Computed values

Within HSE06, Rb2CuCl3 (I4/mmm, No. 139) is found to have a mean atomic volume of 31.6 Å^3/atom.

Within PBEsol, TlNiAlF6 (P312) (+1.2% biaxial strain in the (0001) plane) is found to have a mean atomic volume of 15.4 Å^3/atom.

Within r2SCAN, ordered Ba0.5Sr0.5SO4 (P-3m1, No. 164) is found to have a mean atomic volume of 16.9 Å^3/atom.

Within rVV10, SiTe (C2, No. 5) (uniaxial strain ε = -0.5% along [100]) is found to have a mean atomic volume of 31.3 Å^3/atom.

ordered MgNi5As1.5P0.5 (C2, No. 5) (+3% (010) biaxial strain) was studied in HSEsol, where its mean atomic volume equals 12.8 Å^3/atom.

Within PBEsol, Hf5Pd2 (I4/mmm, No. 139) is found to have a mean atomic volume of 19.4 Å^3/atom.

Y2TaN3O (Immm, No. 71) was studied in PBEsol, where its mean atomic volume equals 13.4 Å^3/atom.

Within r2SCAN, V5CN4 (R-3m, No. 166) is found to have a mean atomic volume of 8.7 Å^3/atom.

Within r2SCAN, AuSnSb (P3m1, No. 156) is found to have a mean atomic volume of 25.0 Å^3/atom.

CuFeS2 (P-4m2, No. 115) was studied in LDA (remark: doubtful), where its mean atomic volume equals 15.5 Å^3/atom. In experiments on it, the volume is 18.03 Å³/atom (diffraction).

CrNi5P (P4/mmm) was studied in MACE-MPA-0 (machine-learned potential), where its mean atomic volume equals 11.6 Å^3/atom.

Ag3NO3Se (R3c, No. 161) was studied in PBEsol, where its mean atomic volume equals 14.7 Å^3/atom.

TiMoTaC3 (C2/m, No. 12) was studied in PET-OMat-S (machine-learned potential), where its mean atomic volume equals 10.6 Å^3/atom.

Within r2SCAN, ZnGaAlS4 (I-4, No. 82) (-1.2% (001) biaxial strain) is found to have a mean atomic volume of 20.6 Å^3/atom.

CaMg2Hg3O6 (C2/m, No. 12) was studied in PBEsol, where its mean atomic volume equals 14.4 Å^3/atom.

Within SevenNet-l3i5 (machine-learned potential), VZrCN (R3m, No. 160) (uniaxial strain ε = -0.5% along [0001]) is found to have a mean atomic volume of 10.6 Å^3/atom.

Mg2CdSnSe4 (Pmm2, No. 25) was studied in WC, where its mean atomic volume equals 22.9 Å^3/atom.

ZnPo (P63mc) was studied in HSE06, where its mean atomic volume equals 32.0 Å^3/atom. Experiment gives ZnPo (F-43m) a volume of 31.39 Å³/atom (diffraction).

Within SevenNet-0+D3(BJ) (machine-learned potential), Si2H2Cl4 (P2_1/c, No. 14) (at 3 gigapascals) is found to have a mean atomic volume of 18.4 Å^3/atom.

Within PET-OMat-S (machine-learned potential), Hg3S2Se (P6_3mc, No. 186) is found to have a mean atomic volume of 28.3 Å^3/atom.

Cd2PbSiBi4 (I-42m, No. 121) was studied in PBEsol, where its mean atomic volume equals 35.9 Å^3/atom.

Within r2SCAN, Fe4CoAl2 (R-3m, No. 166) (at 6 gigapascals) (remark: doubtful) is found to have a mean atomic volume of 11.5 Å^3/atom.

Mg7S2Se2Te3 (R3m, No. 160) (-0.75% (11-20) biaxial strain) was studied in r2SCAN, where its mean atomic volume equals 27.9 Å^3/atom.

Within PBEsol, Rh2Co3 (I4/mmm, No. 139) is found to have a mean atomic volume of 11.7 Å^3/atom.

Within SevenNet-0+D3(BJ) (machine-learned potential), ZnGa2S4 (P-3m1, No. 164) (at 2 gigapascals) is found to have a mean atomic volume of 19.1 Å^3/atom.

Within SOGGA, Ti5Mo4Co (P4/mmm, No. 123) is found to have a mean atomic volume of 14.7 Å^3/atom.

Sc5In3 (P63/mcm) was studied in PBEsol, where its mean atomic volume equals 23.1 Å^3/atom.

Sn4Ge2Se3Te3 (P2/m, No. 10) (+0.5% (001) biaxial strain) was studied in PET-MAD-S 1.6 (machine-learned potential), where its mean atomic volume equals 28.2 Å^3/atom.

Within r2SCAN, CoPtCu2Al4 (P4mm, No. 99) (remark: doubtful: it relaxed to a cell whose proportions differ from the given one's by over 8%) is found to have a mean atomic volume of 13.0 Å^3/atom.

double perovskite LiLa2RuO6 (+1.2% (001) biaxial strain) was studied in r2SCAN, where its mean atomic volume equals 12.5 Å^3/atom. As measured, unstrained LiLa2RuO6 (P21/c) has a volume of 12.20 Å³/atom (diffraction).

Within PBEsol, NaScTe2 (R-3m, No. 166) is found to have a mean atomic volume of 28.0 Å^3/atom.

Within r²SCAN+rVV10, W5TiNi2 (P-4m2, No. 115) is found to have a mean atomic volume of 14.5 Å^3/atom.